With PBEsol, we obtain for tetragonal Ti5Sb3 (1 0 1) (I4/mcm) (7.2 Å film) a workfunction of 4.01 eV. Calculations on a neutral F vacancy (VF) (2-fold site) in monoclinic Ag2AuGaF6 (C2/m) (30-atom cell, from the pure elements) with HSE06 (remark: doubtful: it includes the strain energy of another functional's geometry) yield an E_form of 4.01 eV. With r2SCAN, we obtain for the (100) surface of CsCaBr3 (Cmcm) (4.3 Å film) an E_vac − E_VBM of 7.20 eV. Calculations on PdNiGe2 (P21/m) with HSE06 yield a computed band gap E_g of 0.00 eV. With optB88-vdW, we obtain for Al incorporated on the Si sublattice (AlSi) (10-fold site) in orthorhombic Y5Si3 (Fmmm) (1 in 12) a DOS within ~0.4 eV of E_F of 1.095 states/eV per atom. Calculations on Hg incorporated on the In sublattice (HgIn) in triclinic InGa3Al2As6 (P1) (1 in 4) with PBEsol (remark: doubtful) yield a substitution energy E_sub of 1.08 eV. With r2SCAN, we obtain for Sn incorporated on the Pt sublattice (SnPt) in fluorite-type PtIn2 (1 in 8) a substitution energy E_sub of 1.92 eV. Calculations on orthorhombic NbWTi2O8 (Cmm2) with r²SCAN+rVV10 yield a DOS within ~0.4 eV of E_F of 0.402 states/eV per atom. With HSE06, we obtain for B substituting for N (site 3 of 5) in Ti4Mo4C3N5 (P3m1) (20% B) a DOS within ~0.4 eV of E_F of 0.452 states/eV per atom. With r²SCAN+SOC, we obtain for Zr incorporated on the Ti sublattice (ZrTi) (3-fold site) in rhombohedral Ti4W4C5 (R3m) (1 in 8) a DOS within ~0.4 eV of E_F of 0.447 states/eV per atom. With r2SCAN, we obtain for La2PtZn3Ga4 (P-4m2) a DOS within ~0.4 eV of E_F of 0.425 states/eV per atom. Calculations on Al incorporated on the Si sublattice (AlSi) in tetragonal Y3Si2 (P4/mbm) (25% Al) with PBEsol yield a DOS within ~0.4 eV of E_F of 0.878 states/eV per atom. Calculations on orthorhombic UO2Br (Cmcm) with MACE-MPA-0+D3(BJ) (machine-learned potential) yield an atomic volume of 20.7 Å3/atom. In experiments on it, the volume is 20.63 Å³/atom (diffraction). With MACE-MPA-0+D3(BJ) (machine-learned potential), we obtain for a neutral He interstitial in HgTl2SnI4 (C2/m) (24-atom cell, from the pure elements) an E_form of 0.32 eV. Calculations on TaSnPt2Se8 (Pm) with r²SCAN+D3(BJ) yield a mean layer spacing of 5.875 Å. With HSE06, we obtain for Ta substituting for Mg (4-fold site) in Mg2SiO4 (Cmc21) (1 in 12) a substitution energy E_sub of 4.93 eV.